Simulation summary

According to r²SCAN+rVV10, a (11-20) slab of C2 Si1 W1 [P3m1] (6.2 Å thick film) has an E_surf of 2.44 J/m^2.

According to GFN1-xTB (tight binding), ordered MoS1.5Se0.5 [P3m1] (remark: doubtful: it relaxed to a cell whose proportions differ from the given one's by over 8%) has a calculated maximum gap around the Fermi energy of 0.749 eV and a calculated energy of the lowest unoccupied state relative to the highest occupied state of 0.749 eV. Measurements on MoS1.5Se0.5 (alloy, P63/mmc) find an optical gap of 1.79 eV (1 layer, photoluminescence).